We ran r2SCAN+rVV10 on the (001) face of YO(NO3) (C2/m) (remark: the crystal distorts in a learned potential) and found that its ionization potential (semilocal DFT) is 8.70 eV and its χ (semilocal DFT) is 4.89 eV.

When the (10-1) face of KNa2BiO4 (P2/c) (against: water) is calculated with r2SCAN+rVV10, the ionization potential (semilocal DFT) is 5.13 eV and the χ (semilocal DFT) is 3.32 eV.

When the (11-1) face of ScSbO4 (P21/c) is calculated with r2SCAN+rVV10, the ionization potential (semilocal DFT) is 7.98 eV and the χ (semilocal DFT) is 4.96 eV.

When the (0001) face of La3O3(OH)Se (R-3m) is calculated with r2SCAN+rVV10, the ionization potential (semilocal DFT) is 3.00 eV and the χ (semilocal DFT) is 0.25 eV.

We ran r2SCAN+rVV10 on the (100) face of orthorhombic GeS and found that its ionization potential (semilocal DFT) is 5.04 eV and its χ (semilocal DFT) is 3.68 eV. Experiment gives GeS (Pnma) an electron affinity of 4.11 eV (photoemission ionisation energy minus band gap). Experiment gives GeS (orthorhombic (GeS-type, Pnma)) an ionisation energy of 5.7 eV (photoemission).

When the (0001) face of Y3O3SeF (R-3m) is calculated with r2SCAN+rVV10, the ionization potential (semilocal DFT) is 4.71 eV and the χ (semilocal DFT) is 2.10 eV.

When the (001) face of Ra2PO2N2H (Pnma) is calculated with r2SCAN+rVV10, the ionization potential (semilocal DFT) is 2.78 eV and the χ (semilocal DFT) is -0.82 eV.

When the (11-20) face of Ca3TeO6 (R-3) is calculated with r2SCAN meta-GGA (remark: from the mean of two faces 0.8 eV apart; about 1.5 eV less on a face of like energy), the ionization potential (semilocal DFT) is 5.57 eV and the χ (semilocal DFT) is 1.68 eV.

When the (001) face of BiInF8 (C2) is calculated with r2SCAN+rVV10 (remark: the crystal distorts in a learned potential), the ionization potential (semilocal DFT) is 10.11 eV and the χ (semilocal DFT) is 7.82 eV.

When the (01-12) face of CsNaMg8Sb2Te6 (P-3m1) is calculated with r2SCAN+rVV10, the ionization potential (semilocal DFT) is 4.48 eV and the χ (semilocal DFT) is 2.96 eV.

When the (0001) face of ZnPd(BO3)2 (R-3) is calculated with r2SCAN+rVV10 (remark: about 1.8 eV more on a face of like energy), the ionization potential (semilocal DFT) is 6.36 eV and the χ (semilocal DFT) is 4.36 eV.

When the (001) face of Ge3Se5F2 (P-1) is calculated with r2SCAN+rVV10, the ionization potential (semilocal DFT) is 7.43 eV and the χ (semilocal DFT) is 5.80 eV.

We ran r2SCAN+rVV10 on the (001) face of K2SeS4 (C2) and found that its ionization potential (semilocal DFT) is 5.12 eV and its χ (semilocal DFT) is 3.30 eV.

When the (10-10) face of RbClO4 (P-3m1) is calculated with r2SCAN+rVV10 (remark: about 1.0 eV less on a face of like energy; the crystal distorts in a learned potential), the ionization potential (semilocal DFT) is 7.80 eV and the χ (semilocal DFT) is 1.33 eV.

We ran r2SCAN+rVV10 on the (100) face of LaYS4 (P21) (atoms: as cut, against: TiO2) and found that its ionization potential (semilocal DFT) is 5.22 eV, its χ (semilocal DFT) is 4.59 eV, its barrier for electrons from rutile TiO2 without a hybrid is 0.75 eV, its barrier for holes from rutile TiO2 without a hybrid is -2.34 eV and its limiting barrier from rutile TiO2 without a hybrid is -2.34 eV.

When the (0001) face of CsNaLu2Te4 (P63/mmc) is calculated with r2SCAN+rVV10 (remark: about 1.8 eV more on a face of like energy), the ionization potential (semilocal DFT) is 1.28 eV and the χ (semilocal DFT) is -0.25 eV.